Simulation summary

crystal & symmetry & case & experiment & theory & result \\
\hline
Rb$_{3}$RhH$_{6}$ & Fm$\bar{3}$m & substitutional Cs impurity at the Rb site (6-fold site), on 1 of 12 sublattice sites & - & DD-PBE0 & calculated widest gap near the Fermi level 5.684 eV; calculated gap between filled and empty levels 5.684 eV \\
monoclinic Ba$_{2}$BiTaO$_{6}$ & - & substitutional Al impurity at the Bi site, on 1 of 4 sublattice sites & Ba2BiTaO6 (R-3): band gap 3.2 eV (film, 40 nm, optical absorption) & AM05 & calculated widest gap near the Fermi level 2.879 eV; calculated gap between filled and empty levels 2.879 eV \\
CaAg2GeF8 & Cmmm & neutral F vacancy (3-fold site), 24-atom cell & - & HSE06 & calculated widest gap near the Fermi level 1.670 eV; calculated gap between filled and empty levels 0.609 eV; net spin moment of the cell 1 μB; largest spin moment on one atom 0.105 μB \\
CsGaS$_{3}$ & P2$_{1}$/c & neutral interstitial Ga, supercell of 40 atoms & undoped CsGaS3 (P21/c): band gap 2.78 eV (powder, optical absorption edge) & HSE06 & calculated widest gap near the Fermi level 1.526 eV; calculated gap between filled and empty levels 1.184 eV; net spin moment of the cell 1 μB; largest spin moment on one atom 0.288 μB \\
α-cristobalite germanium dioxide & P4$_{1}$2$_{1}$2 & - & GeO2 (amorphous): optical gap 5.6 eV (absorption edge, fused glass) & DD-RSH-CAM & calculated widest gap near the Fermi level 8.371 eV; calculated gap between filled and empty levels 8.371 eV \\
C3Se2Cl4 & P21/m & neutral Cl vacancy (site 3 of 3), 36-atom cell & - & DD-RSH-CAM & calculated widest gap near the Fermi level 3.162 eV; calculated gap between filled and empty levels 3.162 eV; net spin moment of the cell 1 μB; largest spin moment on one atom 0.393 μB \\
ytterbium(II) bromide & Pbca & substitutional Cl impurity at the Br site (4-fold site), on 1 of 16 sublattice sites & - & r²SCAN+D4 & calculated widest gap near the Fermi level 1.133 eV; calculated gap between filled and empty levels 1.133 eV \\
CdAl$_{4}$Sb$_{4}$S & R3m & substitutional Te impurity at the Sb site (site 3 of 4), on 1 of 16 sublattice sites & - & MGGAC & calculated widest gap near the Fermi level 1.520 eV; calculated gap between filled and empty levels 0.000 eV \\